Q: What does PBE give for NaLi2F3 in I4/mmm?
A: The elastic tensor component C33 is 105.6 GPa and the elastic tensor component C44 is 27.60 GPa.

Q: What does revPBE give for BaSnTe2 in R-3m?
A: The elastic tensor component C33 is 49.69 GPa and the elastic tensor component C44 is 27.49 GPa.

Task: estimate the r2SCAN result for ordered GaP₀.₈As₀.₂ in I4̄, No. 82.
Answer: elastic tensor component C33 137.2 GPa, elastic tensor component C44 70.43 GPa, isotropic Poisson ratio (VRH) 0.230, Vickers hardness (empirical model) 8.427 GPa, aggregate compressional wave velocity VP 6.019 km s⁻¹ and transverse sound velocity vt of the polycrystalline aggregate 3.566 km s⁻¹

Task: estimate the LDA result for wurtzite GaAs in P63mc.
Answer: elastic tensor component C33 164.9 GPa, elastic tensor component C44 36.61 GPa, isotropic Poisson ratio (VRH) 0.246, Vickers hardness (empirical model) 6.840 GPa, aggregate compressional wave velocity VP 4.963 km s⁻¹ and transverse sound velocity vt of the polycrystalline aggregate 2.879 km s⁻¹
When GaAs (F-43m) is measured, the Poisson's ratio is 0.24, the Vickers hardness is 6.8 GPa (load 0.5 N, 295 K), the longitudinal speed of sound is 5.2 km/s (293 K) and the transverse speed of sound is 3.35 km/s (single crystal, 300 K, piezoelectrically active shear mode).

Q: What does PBEsol give for GaAl2P3 in P3m1?
A: The elastic tensor component C33 is 169.6 GPa, the elastic tensor component C44 is 42.19 GPa, the isotropic Poisson ratio (VRH) is 0.265, the Vickers hardness (empirical model) is 7.248 GPa, the aggregate compressional wave velocity VP is 7.142 km s⁻¹ and the transverse sound velocity vt of the polycrystalline aggregate is 4.036 km s⁻¹.

Q: What does r2SCAN give for Mg3Sb2 in P-3m1?
A: The elastic tensor component C33 is 86.19 GPa, the elastic tensor component C44 is 15.84 GPa, the isotropic Poisson ratio (VRH) is 0.318, the aggregate compressional wave velocity VP is 4.223 km s⁻¹, the transverse sound velocity vt of the polycrystalline aggregate is 2.183 km s⁻¹ and the Debye characteristic temperature from elastic data is 245.1 K.
As measured, Mg3Sb2 (P-3m1) has a longitudinal speed of sound of 3.794 km/s (polycrystal, resonant ultrasound spectroscopy), a transverse speed of sound of 1.984 km/s (polycrystal, resonant ultrasound spectroscopy) and a Debye temperature of 241 K (single crystal, calorimetric, T^3 term of low-temperature heat capacity).

Q: What does PBEsol give for ordered Ga₀.₅Al₀.₅As in P3m1, No. 156?
A: The elastic tensor component C33 is 150.2 GPa, the elastic tensor component C44 is 32.34 GPa, the isotropic Poisson ratio (VRH) is 0.262, the Vickers hardness (empirical model) is 6.045 GPa, the aggregate compressional wave velocity VP is 5.260 km s⁻¹ and the transverse sound velocity vt of the polycrystalline aggregate is 2.988 km s⁻¹.

Q: What does PBEsol give for Ca₂SbI in P3m1, No. 156?
A: The elastic tensor component C33 is 51.29 GPa, the elastic tensor component C44 is 0.51 GPa and the isotropic Poisson ratio (VRH) is 0.416.

Q: What does PBEsol give for ScInAlN3 in P-3m1 (P-3m1 order with 17% unlike pairs)?
A: The elastic tensor component C33 is 449.0 GPa, the elastic tensor component C44 is 121.4 GPa, the highest zone-center phonon frequency of the computed cell is 691.8 cm⁻¹, the energy per atom referenced to the P3̄m1-ordered phase with 33% unlike pairs is -8.396 meV atom⁻¹, the isotropic Poisson ratio (VRH) is 0.239 and the aggregate compressional wave velocity VP is 8.130 km s⁻¹.

Q: What does revPBE+D3(BJ) give for AgO₄I in I4̄2m, No. 121?
A: The elastic tensor component C33 is 41.87 GPa, the elastic tensor component C44 is 8.77 GPa and the isotropic Poisson ratio (VRH) is 0.407.

Q: What does PBE give for Cd₃Be₃SSe₅ in P3m1, No. 156?
A: The elastic tensor component C33 is 136.0 GPa, the elastic tensor component C44 is 18.19 GPa, the isotropic Poisson ratio (VRH) is 0.319, the aggregate compressional wave velocity VP is 4.208 km s⁻¹, the transverse sound velocity vt of the polycrystalline aggregate is 2.170 km s⁻¹ and the Debye characteristic temperature from elastic data is 255.9 K.

Task: estimate the PBE+D3(BJ) result for hafnium diselenide (HfSe₂) in P3̄m1, No. 164 (with the lattice vectors of HfS₂).
Answer: elastic tensor component C33 127.0 GPa, elastic tensor component C44 36.37 GPa and isotropic Poisson ratio (VRH) 0.237

Task: estimate the r2SCAN result for GaPO4 in I-4.
Answer: elastic tensor component C33 58.18 GPa, elastic tensor component C44 20.37 GPa, isotropic Poisson ratio (VRH) 0.196, aggregate compressional wave velocity VP 4.146 km s⁻¹, transverse sound velocity vt of the polycrystalline aggregate 2.549 km s⁻¹ and Debye characteristic temperature from elastic data 340.6 K

Task: estimate the PBEsol result for PbSiGe₂ in P4̄m2, No. 115.
Answer: elastic tensor component C33 83.99 GPa, elastic tensor component C44 35.81 GPa, isotropic Poisson ratio (VRH) 0.280, aggregate compressional wave velocity VP 3.935 km s⁻¹, transverse sound velocity vt of the polycrystalline aggregate 2.177 km s⁻¹ and Debye characteristic temperature from elastic data 244.3 K

Q: What does PBEsol give for cadmium sulfide (CdS) in P6₃mc, No. 186 (with the lattice vectors of CdSe)?
A: The elastic tensor component C33 is 64.64 GPa, the elastic tensor component C44 is 17.21 GPa, the isotropic Poisson ratio (VRH) is 0.247, the aggregate compressional wave velocity VP is 3.686 km s⁻¹, the transverse sound velocity vt of the polycrystalline aggregate is 2.137 km s⁻¹ and the Debye characteristic temperature from elastic data is 231.8 K.
Experiment gives unstrained CdS (P63mc) a longitudinal speed of sound of 4.5 km/s (300 K), a transverse speed of sound of 1.76 km/s and a Debye temperature of 210 K (300 K). Experiment gives unstrained CdS (greenockite, P63mc) a C33 of 94.8 GPa (single crystal, 298 K, constant electric field). Experiment gives unstrained CdS (hexagonal, P63mc) a C44 of 14.7 GPa (single crystal, 293 K, ultrasonic) and a Poisson's ratio of 0.38 (293 K, polycrystal average from single-crystal data).

Task: estimate the PBEsol result for KSnAs in P63mc.
Answer: elastic tensor component C33 39.51 GPa, elastic tensor component C44 15.74 GPa, isotropic Poisson ratio (VRH) 0.245, aggregate compressional wave velocity VP 3.460 km s⁻¹, transverse sound velocity vt of the polycrystalline aggregate 2.010 km s⁻¹ and Debye characteristic temperature from elastic data 211.4 K